Simulation summary

## α-PbO2-type GeO2 (Pbcn, no. 60)
DFT-HSE06 results
calculated Eg: 3.89 eV
lab value: GeO2 (rutile, P42/mnm): band gap 4.68 eV (10 K, optical absorption)

## Co7Mo8O48PtSr16 (P-1, no. 2)
r²SCAN+U results
calculated Eg: 1.12 eV

## Ca3F2O12Ta4 (R-3m, no. 166)
DFT-HSE06 results
calculated Eg: 5.11 eV

## Al2HfNb (I4/mmm, no. 139)
DFT-r2SCAN results
calculated Eg: 0.00 eV

## ordered Mg0.75Cd0.25S (P-43m, no. 215)
r²SCANh results
calculated Eg: 3.90 eV

## CaGeMgO4 olivine
DFT-HSE06 results
calculated Eg: 5.56 eV

## Mg7VO8 (Fm-3m)
DFT-HSE06 results
calculated Eg: 3.08 eV

## AgCa15GeIn31O64 (R3m, no. 160)
DFT-HSE06 results
calculated Eg: 2.23 eV